F8 Mg3 Zn1 (Pmmm, No. 47)
functional: DFT-LDA
incompressibility: 112 GPa

Ga1 In2 O6 Sc1 (R3, No. 146), ε_biax = +2% in the (0001) plane
functional: DFT-LDA
mean atomic volume: 11.7 Å³/atom

Al2 Bi1 La1 O6 (R32, No. 155)
functional: DFT (PBEsol)
electron band mass: 0.32 m0

N4 Ta3 W1 (Imm2, No. 44), ε_biax = -1% in the (010) plane
functional: DFT (PBEsol)
mean atomic volume: 10.3 Å³/atom

In4 S3 Se3 (R32, No. 155), -3.6% (10-10) biaxial strain, out-of-plane dimension fixed
functional: DFT (PBE)
lowest zone-centre optic mode frequency (negative when imaginary): 47.14 cm⁻¹

Ge1 Ir2 Pt2 Si3 (Pm, No. 6), +2% (001) biaxial strain, out-of-plane dimension fixed
functional: r2SCAN meta-GGA
calculated Eg: 0.00 eV

Sn2S3Se (Cm), +1.5% biaxial strain in the (100) plane
functional: PBE+D3
strain energy Es: 4.298 meV per atom
mean in-plane stress (negative in compression): 1.884 GPa

O12 Sb5 Y1 (R-3m, No. 166)
functional: MACE-MPA-0 (machine-learned potential)
incompressibility: 94 GPa

Mo1 N2 W1 (P-3m1, No. 164), ε_biax = +1.2% in the (0001) plane
functional: DFT (PBE)
average DOS within approximately ±0.2 eV of the Fermi level: 0.436 states/eV per atom
average Fermi velocity: 7.295 10⁵ m/s

S3 Se1 W2 (P3m1, No. 156), ε_biax = +1.2% in the (0001) plane
functional: PBE+D3(BJ)
lowest zone-centre optic mode frequency (negative when imaginary): 28.34 cm⁻¹

Co12 P7 Pr2 (P-6, No. 174)
functional: DFT (PBE)
formation enthalpy: -0.74 eV per atom

Al1 C1 Mo1 Ti1 (P-3m1, No. 164), ε_biax = +1% in the (0001) plane
functional: PET-OMat-S (machine-learned potential)
lowest zone-centre optic mode frequency (negative when imaginary): 88.21 cm⁻¹

F6 Rb1 Sb1 (R-3, No. 148)
functional: DFT (PBEsol)
density: 4.044 g cm⁻³
avg. NN distance rNN: 2.041 Å
unit-cell parameter a: 7.684 Å
mean distance between the rubidium site and the 12 closest atoms: 3.053 Å
measured: a = 7.67 Å (single crystal, single-crystal X-ray diffraction)

In2 Se4 Zn1 (I-42m, No. 121), at the lattice parameters of CdIn2Se4
functional: DFT (PBE)
avg. NN distance rNN: 2.563 Å
mean distance between the zinc site and the 4 closest atoms: 2.528 Å

In2GaSb3 (Imm2)
functional: DFT (PBEsol)
incompressibility: 45 GPa

Bi2 Se3 (Pnma, No. 62), under 6 GPa pressure
functional: HSE06 hybrid DFT
calculated smallest valence-to-conduction band gap at the same k-point: 1.172 eV
measured: Bi2 Se3 (tetradymite, R-3m) at ambient pressure: band gap = 0.27 eV (298 K)

Hg1 Mg1 Se2 (R3m, No. 160), ε_biax = +1% in the (10-10) plane
functional: PET-OMat-S (machine-learned potential)
strain energy Es: 1.140 meV per atom
mean in-plane stress (negative in compression): 0.627 GPa

alpha-NaVO3, +1% (100) biaxial strain, out-of-plane dimension fixed
functional: DFT (PBEsol)
avg. NN distance rNN: 1.819 Å
d_min(O–first shell): 1.643 Å
longest O bond length in the first coordination shell: 1.804 Å

Pb4S2SeTe (Pmmm)
functional: SevenNet-0 (machine-learned potential)
formation enthalpy: -0.48 eV per atom

HfWNbN3 (Imm2)
functional: DFT (PBEsol)
mean atomic volume: 10.7 Å³/atom

F2 Sr1 (Pnma, No. 62)
functional: r2SCAN meta-GGA
electron band mass: 0.49 m0

L12 Pd3Sn
functional: DFT (PBE)
mean atomic volume: 16.5 Å³/atom
measured: volume = 15.71 Å³/atom (diffraction)

Al2 As1 In2 N3 (Pm, No. 6)
functional: DFT (PBEsol)
unit-cell parameter a: 5.613 Å
cell length b: 3.531 Å
unit-cell parameter c: 6.194 Å
density: 5.420 g cm⁻³
avg. NN distance rNN: 2.035 Å
lattice angle β of the conventional cell: 91.40 °

C2 Mg1 (I4/mmm, No. 139)
functional: DFT (PBE)
static dielectric constant: 30.6

Ga1 In3 Sb4 (Amm2, No. 38), +3.6% strain applied along the [010] axis
functional: r2SCAN meta-GGA
mean atomic volume: 34.2 Å³/atom

Bi1 Cu1 Se2 (R3m, No. 160)
functional: TPSS
average DOS within approximately ±0.2 eV of the Fermi level: 0.362 states/eV per atom
average Fermi velocity: 3.355 10⁵ m/s

C3 Hf2 Ti1 (Immm, No. 71)
functional: PET-OMAD-S (machine-learned potential)
mean atomic volume: 11.5 Å³/atom

Ge1 Se2 Sn1, 2D form, biaxial strain ε∥ = +2%
functional: DFT (PBEsol)
lowest zone-centre optic mode frequency (negative when imaginary): 57.92 cm⁻¹

C2 Nb1 Ti1 (R-3m, No. 166)
functional: DFT (PBE)
average DOS within approximately ±0.2 eV of the Fermi level: 0.312 states/eV per atom
average Fermi velocity: 6.183 10⁵ m/s

Al2 As2 Ga1 P1 (I-4m2, No. 119)
functional: PET-OMAD-S (machine-learned potential)
Voigt–Reuss–Hill shear modulus: 38.19 GPa
Young's modulus (Voigt–Reuss–Hill average): 97.17 GPa
C11: 131.1 GPa
C12: 29.21 GPa
C13: 53.88 GPa
C33: 103.6 GPa

kesterite Cu2ZnSnS4, ε_biax = +1% in the (001) plane
functional: r2SCAN meta-GGA
mean atomic volume: 20.0 Å³/atom
measured: unstrained Cu2ZnSnS4 (I-4): volume = 20.02 Å³/atom (293 K, diffraction)

Ni1 Si2 Ta1 (P4/mmm, No. 123)
functional: DFT (PBE)
average DOS within approximately ±0.2 eV of the Fermi level: 0.611 states/eV per atom
average Fermi velocity: 4.057 10⁵ m/s